Computed values

MgZn2P2 in F-43m was studied in HSEsol, where its volume equals 19.1 Å³ per atom. Within PBE, Li2CuGe in F-43m is found to have a volume of 13.3 Å³ per atom. Within r2SCAN, Eu3AuO6 in P-1 is found to have a volume of 14.3 Å³ per atom. Measurements on it find a volume of 14.30 Å³/atom (diffraction). Sr13Ni2Zn4 in Immm was studied in r2SCAN, where its volume equals 40.2 Å³ per atom. Within r2SCAN, LiLaCdAs2 in P3m1 is found to have a volume of 24.2 Å³ per atom. Within r2SCAN+rVV10, Mg2MnPBr3 in P-3m1 is found to have a volume of 23.4 Å³ per atom. cesium iodide (CsI) in Fm-3m was studied in HSE06, where its volume equals 59.7 Å³ per atom. Measurements on CsI (Pm-3m) find a volume of 47.62 Å³/atom (diffraction). Ti3Zn2 in I4/mmm was studied in PBE, where its volume equals 16.0 Å³ per atom. BaSi2 in P63/mmc was studied in r2SCAN, where its volume equals 25.3 Å³ per atom. Measurements on BaSi2 (P-3m1) find a volume of 25.20 Å³/atom (diffraction). LiAuC2 in P-6m2 was studied in r2SCAN, where its volume equals 16.1 Å³ per atom. cerium disilicide (CeSi2) in I41/amd was studied in r2SCAN, where its volume equals 20.3 Å³ per atom. η-carbide Mo6Ni6C was studied in r2SCAN, where its volume equals 12.2 Å³ per atom. V4S9Br4 in P4/nmm was studied in r2SCAN+rVV10, where its volume equals 24.6 Å³ per atom. HeCoF3 in P-6 was studied in r2SCAN+U, where its volume equals 12.2 Å³ per atom. Within r2SCAN, K4PdSn4 in I222 is found to have a volume of 36.1 Å³ per atom. Within HSE06, Ag2HgO2 in C2/c is found to have a volume of 19.2 Å³ per atom. In experiments on Ag2HgO2 (P43212), the volume is 16.05 Å³/atom (diffraction).